{"compound": "antiperovskite CCdNi3", "method": "PBE", "electronic density of states near the Fermi level (within about 0.2 eV) [states/eV per atom]": 0.841, "G_VRH [GPa]": 62.90, "Young's modulus (Voigt–Reuss–Hill average) [GPa]": 169.5, "elastic constant C11 [GPa]": 306.4, "elastic constant C12 [GPa]": 123.8, "elastic constant C44 [GPa]": 48.82}
{"compound": "hexagonal calcium germanide CaGe2", "space_group": "P6/mmm", "system": "same cell size and shape as EuGe2", "method": "r2SCAN", "electronic density of states near the Fermi level (within about 0.2 eV) [states/eV per atom]": 0.394, "average Fermi velocity [10⁵ m/s]": 8.116}
{"compound": "cubic lithium oxide Li2O3", "space_group": "Pn-3m", "system": "same cell size and shape as Ag2O3", "method": "LDA", "remark": "doubtful", "electronic density of states near the Fermi level (within about 0.2 eV) [states/eV per atom]": 0.764}
{"compound": "trigonal AsB2N", "space_group": "P3m1", "method": "GFN1-xTB (tight binding)", "electronic density of states near the Fermi level (within about 0.2 eV) [states/eV per atom]": 0.015}
{"compound": "B2 NiTi", "space_group": "Pm-3m", "method": "PBE", "electronic density of states near the Fermi level (within about 0.2 eV) [states/eV per atom]": 1.422, "average Fermi velocity [10⁵ m/s]": 3.324}
{"compound": "ScGaAl2P4", "space_group": "P4/mmm", "system": "+3% biaxial strain in the (001) plane", "method": "r2SCAN", "electronic density of states near the Fermi level (within about 0.2 eV) [states/eV per atom]": 0.247, "average in-plane stress (tensile positive) [GPa]": 5.248}
{"compound": "Hf2ZrTaN4", "space_group": "Cmmm", "method": "PBEsol", "electronic density of states near the Fermi level (within about 0.2 eV) [states/eV per atom]": 0.342}
{"compound": "orthorhombic barium scandium indium silicide BaScInSi2", "space_group": "Cmmm", "system": "ε_biax = +1.2% in the (001) plane", "method": "LDA", "electronic density of states near the Fermi level (within about 0.2 eV) [states/eV per atom]": 0.512}
{"compound": "cubic ruthenium silicide RuSi2", "space_group": "Fm-3m", "method": "RPBE+SOC", "electronic density of states near the Fermi level (within about 0.2 eV) [states/eV per atom]": 0.735, "average Fermi velocity [10⁵ m/s]": 5.572}
{"compound": "cubic Sr-Tl compound SrTl", "space_group": "Pm-3m", "method": "r2SCAN", "electronic density of states near the Fermi level (within about 0.2 eV) [states/eV per atom]": 0.544, "average Fermi velocity [10⁵ m/s]": 8.460}
{"compound": "A15 AlNb3", "method": "PBE", "electronic density of states near the Fermi level (within about 0.2 eV) [states/eV per atom]": 1.456}
{"compound": "trigonal MoS2Se2Ta", "space_group": "P3m1", "method": "PBE+D3(BJ)", "electronic density of states near the Fermi level (within about 0.2 eV) [states/eV per atom]": 0.437}
{"compound": "orthorhombic As2Nb3P2Ta", "space_group": "Pmm2", "method": "r2SCAN", "electronic density of states near the Fermi level (within about 0.2 eV) [states/eV per atom]": 0.152}
{"compound": "orthorhombic platinum iridium silicide PtIrSi2", "space_group": "Pmn21", "method": "PBEsol", "electronic density of states near the Fermi level (within about 0.2 eV) [states/eV per atom]": 0.133}
{"compound": "tetragonal copper sulfide CuS", "space_group": "P42/mmc", "system": "[110] axis strained uniaxially by -1%", "method": "LDA", "electronic density of states near the Fermi level (within about 0.2 eV) [states/eV per atom]": 0.359, "average Fermi velocity [10⁵ m/s]": 6.702, "E(ε) − E(0) [meV/atom]": -0.146, "uniaxial stress (+ tensile, − compressive) [GPa]": 0.274}
{"compound": "rhombohedral titanium ruthenium aluminum carbide Ti5RuAlC3", "space_group": "R3m", "system": "+3% strain along the [0001] axis, no transverse cell relaxation", "method": "PBE", "electronic density of states near the Fermi level (within about 0.2 eV) [states/eV per atom]": 0.476, "E(ε) − E(0) [meV/atom]": 11.32, "uniaxial stress (+ tensile, − compressive) [GPa]": 8.852}
{"compound": "face-centered cubic Rh", "method": "PBE", "electronic density of states near the Fermi level (within about 0.2 eV) [states/eV per atom]": 1.364, "average Fermi velocity [10⁵ m/s]": 5.875, "G_VRH [GPa]": 155.5, "Young's modulus (Voigt–Reuss–Hill average) [GPa]": 388.4, "elastic constant C11 [GPa]": 413.9, "elastic constant C12 [GPa]": 179.4, "lab value": "shear modulus = 150 GPa (fcc), Young's modulus = 379 GPa (fcc, 293 K), C11 = 412.6 GPa (single crystal, 300 K), C12 = 194 GPa (single crystal)"}
{"compound": "Si3C2Ge", "space_group": "I-4m2", "system": "-3% biaxial strain in the (001) plane", "method": "PBEsol", "electronic density of states near the Fermi level (within about 0.2 eV) [states/eV per atom]": 0.232, "average in-plane stress (tensile positive) [GPa]": -7.635}
{"compound": "ScVSn2", "space_group": "Pmn21", "system": "spins alternating (001) planes", "method": "r2SCAN", "electronic density of states near the Fermi level (within about 0.2 eV) [states/eV per atom]": 0.634, "highest spin magnetic moment among all atomic sites [Bohr magnetons]": 2.252}
{"compound": "hexagonal zirconium scandium indium carbide ZrScInC", "space_group": "P-6m2", "method": "revTPSS", "electronic density of states near the Fermi level (within about 0.2 eV) [states/eV per atom]": 0.599}
{"compound": "Cr2VTe4", "space_group": "C2/m", "system": "-2% biaxial strain in the (001) plane", "method": "PBEsol", "electronic density of states near the Fermi level (within about 0.2 eV) [states/eV per atom]": 0.570, "spin polarization near the Fermi level [%]": 35.42, "highest spin magnetic moment among all atomic sites [Bohr magnetons]": 2.868, "E(ε) − E(0) [meV/atom]": 7.142, "average in-plane stress (tensile positive) [GPa]": -2.650}
{"compound": "tetragonal niobium oxide NbO2", "space_group": "I41/amd", "system": "-1.5% biaxial strain in (001), no Poisson relaxation", "method": "RPBE", "electronic density of states near the Fermi level (within about 0.2 eV) [states/eV per atom]": 0.238, "E(ε) − E(0) [meV/atom]": 11.06, "average in-plane stress (tensile positive) [GPa]": -10.65}
{"compound": "tetragonal Ru-Pt-Ni compound Ru2PtNi", "space_group": "P4/mmm", "system": "[100] axis strained uniaxially by -2.4%", "method": "PBE", "electronic density of states near the Fermi level (within about 0.2 eV) [states/eV per atom]": 1.690, "average Fermi velocity [10⁵ m/s]": 2.971, "E(ε) − E(0) [meV/atom]": 7.059, "uniaxial stress (+ tensile, − compressive) [GPa]": -6.559}
{"compound": "cubic magnesium vanadium nitride Mg4VN4", "space_group": "P-43m", "method": "PBE", "electronic density of states near the Fermi level (within about 0.2 eV) [states/eV per atom]": 0.321, "spin polarization near the Fermi level [%]": 99.91, "highest spin magnetic moment among all atomic sites [Bohr magnetons]": 0.818}